First-principles data

Calculations on Pb3Si3N8 (P-6, #174) (on the lattice of Ge3Si3N8) with PBEsol yield a stiffness matrix element C11 of 341.6 GPa, a stiffness matrix element C12 of 196.7 GPa, a stiffness matrix element C13 of 136.4 GPa, a stiffness matrix element C33 of 447.8 GPa and a stiffness matrix element C44 of -8.72 GPa. Calculations on NpPd2Si2 (I4/mmm, #139) with LDA (remark: doubtful: the average over energy may be far from the value at the Fermi level itself, and can even change the other way) yield an average DOS within approximately ±0.4 eV of the Fermi level of 1.650 states/eV per atom. With r2SCAN, we obtain for CaMg2Hf9P3 (P-3m1, #164) a crystal density of 8.622 g/cm^3, a mean distance to the closest neighbouring atom of 2.623 Å, a cell parameter a of 6.879 Å, a c lattice constant of 8.402 Å and an average nearest-neighbor distance at the 6-coordinate P site of 2.433 Å. Calculations on K2H4CoS2O10 (P-1, #2) with MACE-MPA-0 (machine-learned potential) (remark: without LO-TO splitting) yield a highest-frequency Γ mode without LO–TO splitting of 3458 cm⁻¹. Calculations on AlB2-type molybdenum diboride (+1.5% biaxial strain in the (11-20) plane) with optB88-vdW yield a cell volume per atom of 9.1 Å³/atom. As measured, unstrained MoB2 (P6/mmm) has a volume of 8.14 Å³/atom (diffraction). Calculations on vacancy-ordered double perovskite caesium hexachloroplatinate (Fm-3m, #225) (+0.8% uniaxial strain along [110]) with GW (G0W0@r2SCAN) yield a computed band-gap energy of 4.56 eV. Experimentally, unstrained Cs2PtCl6 (Fm-3m) has an optical gap of 2.16 eV (powder). Calculations on WIr5 (Amm2, #38) with r2SCAN yield a cell parameter a of 4.398 Å, a unit-cell parameter b of 2.758 Å, a c lattice constant of 14.35 Å, a crystal density of 21.84 g/cm^3, a mean distance to the closest neighbouring atom of 2.709 Å and a d_min(W–first shell) of 2.712 Å. Calculations on PtSe2 (P21/c) with rev-vdW-DF2 yield a ΔH_f of -0.24 eV per atom. With PET-MAD-S 1.6 (machine-learned potential), we obtain for Ba3SiBr2 (Immm, #71) a ΔH_f of -1.62 eV per atom. With MACE-MPA-0 (machine-learned potential), we obtain for Fe5Ga7 (I4mm, #107) a ΔH_f of -0.07 eV per atom. Calculations on Si2CGe (Cm) (+1.5% biaxial strain in the (001) plane, other dimensions held) with PBEsol yield an average DOS within approximately ±0.4 eV of the Fermi level of 0.140 states/eV per atom, a total energy per atom referenced to zero strain of 5.373 meV per atom and a mean in-plane stress σ_∥ (positive = tensile) of 3.825 GPa. With GW (G0W0@r2SCAN), we obtain for C13H12N2O2 (P-1, #2) (+2.4% biaxial strain in the (001) plane) a computed minimum direct band gap of 5.347 eV. Calculations on Zr2V2C3 (C2/m, #12) with LDA yield an average DOS within approximately ±0.2 eV of the Fermi level of 0.420 states/eV per atom. With PBEsol, we obtain for Hf2Co3Ni4 (C2/m, #12) a magnetization M of 0.30 μB per atom. Calculations on TlKS (Pnma) with PBEsol yield a computed band-gap energy of 1.19 eV. With HSE06, we obtain for Mg2SnHg2S5 (R3m, #160) (at 8 GPa) an average DOS within approximately ±0.2 eV of the Fermi level of 0.116 states/eV per atom. With PBEsol, we obtain for PdNiInSn (P4mm, #99) (-2.4% uniaxial strain along [001]) a cell volume per atom of 17.2 Å³/atom. Calculations on C6H6N4O2 (P-1, #2) (+2% biaxial strain in the (100) plane, other dimensions held) with r2SCAN+D3(BJ) yield a total energy per atom referenced to zero strain of 1.135 meV per atom and a mean in-plane stress σ_∥ (positive = tensile) of 0.937 GPa. Calculations on Mg8SnSi3O16 (Pm, #6) with HSE06 yield an onset of the high-absorption region (α ≥ 10/μm) of 5.840 eV, an optical reflectivity at a wavelength of 589 nm of 5.898 %, a n(589 nm) of 1.641, an extinction coefficient at 589 nm of 0.000, a n(193 nm) of 1.839 and an extinction coefficient at 193 nm of 0.234. Calculations on dihafnium sulfide (P6_3/mmc, #194) (-1.6% uniaxial strain along [1-100]) with HSE06 yield a computed band-gap energy of 0.00 eV. With r2SCAN, we obtain for ScAg3As2O8 (C2/m, #12) (+2.4% biaxial strain in the (100) plane) a cell volume per atom of 13.7 Å³/atom. Calculations on Sn5SSe3Te (I4mm, #107) (+2% uniaxial strain along [001]) with SOGGA11 yield a cell volume per atom of 26.6 Å³/atom. With PBEsol, we obtain for HfNb4 (C2/m, #12) a bulk modulus B_0 of 163 GPa. Calculations on CaAu4In2 (I4/mmm, #139) (-3% biaxial strain in the (100) plane, other dimensions held) with HSE06 yield a computed band-gap energy of 0.00 eV.